Compound; Space group; Case; Functional; Remark; Result; experimental value
monoclinic Ca6Te2S3Se; C2; constrained to the Sr6Te2S3Se lattice; HSE06; -; calculated min. direct gap 3.256 eV; -
rhombohedral boron arsenide; R-3m; -; vdW-DF3-opt2; -; calculated min. direct gap 1.999 eV; BAs (zinc blende, F-43m): smallest direct gap 4.12 eV (300 K, spectroscopic ellipsometry)
Cd7S2Se3Te2; R3m; -; HSE12s; -; "calculated min. direct gap 0.835 eV; harmonic mean of the directional hole effective masses 0.325 mₑ"; -
beta-copper(I) tetraiodomercurate(II); -; uniaxially strained by +1.5% along [001]; TM; -; calculated min. direct gap 0.756 eV; Cu2HgI4 (I-42m): band gap 1.96 eV (film, optical measurement)
monoclinic CsKGe2F6; Pm; -; r2SCAN+D3(BJ)-ATM+SOC; -; calculated min. direct gap 3.956 eV; -
cubic BNbO4; F-43m; -; HSEsol; -; calculated min. direct gap 6.295 eV; -
monoclinic ZnAl2ZrN4; Pm; -; PBEsol; -; calculated min. direct gap 2.468 eV; -
monoclinic Mg3ZnO4; C2/m; (100) plane strained biaxially by +0.75%; HSEsol; -; calculated min. direct gap 5.378 eV; -
monoclinic CdBiS2Br; C2/m; -; HSE06; -; calculated min. direct gap 2.580 eV; -
monoclinic tantalum pentoxide; C2/m; P = 6 GPa; B1WC; -; calculated min. direct gap 3.438 eV; Ta2O5 (Amm2) at ambient pressure: band gap 4.0 eV (powder, diffuse reflectance)
rhombohedral BaGa2B2O7; R32; constrained to the SrGa2B2O7 lattice; DD-RSH-CAM; -; calculated min. direct gap 8.710 eV; -
Zn4STe3; Amm2; -; LDA; -; calculated min. direct gap 0.545 eV; -
orthorhombic chromium disilicide; Fddd; (001) plane strained biaxially by +2%; revM06; -; "calculated min. direct gap 2.543 eV; E_strained − E_unstrained 8.696 meV atom⁻¹; average in-plane normal stress (+ tensile, − compressive) 6.020 GPa"; unstrained CrSi2 (P6222): smallest direct gap 0.67 eV (optical absorption)
tetragonal In4AlAs5; I-4; -; PBEsol+D3; doubtful: the gap is so narrow that the bands may be crossed or inverted; calculated min. direct gap 0.044 eV; -
BiTe2; C2/m; -; HSE06; -; calculated min. direct gap 0.812 eV; -
Al3NP2; P63mc; at 7.5 GPa; HSE06; -; calculated min. direct gap 0.959 eV; -
tetragonal MgZnSe2; I-42d; -; HSE06; -; calculated min. direct gap 3.028 eV; -
cubic LiYPdGe; F-43m; constrained to the LiYPdSn lattice; LDA; -; calculated min. direct gap 0.844 eV; -
cubic Ba2MgSeO6; Fm-3m; -; mTASK; -; calculated min. direct gap 2.616 eV; -
cubic indium tantalate; F-43m; -; HSE06; -; calculated min. direct gap 5.779 eV; -
orthorhombic silver iodide; Cmme; -; GW (G₀W₀@HSE06); -; calculated min. direct gap 3.955 eV; AgI (wurtzite, P63mc): band gap 2.8 eV (300 K)
hexagonal CaCdPH; P63mc; -; B3PW91; -; calculated min. direct gap 2.729 eV; -
rhombohedral ScAuTe2; R-3m; -; r2SCAN; -; calculated min. direct gap 1.021 eV; -
n = 3 Ruddlesden–Popper Sr4Ti3O10; -; (001) plane strained biaxially by +1%; PBEsol; -; calculated min. direct gap 2.128 eV; -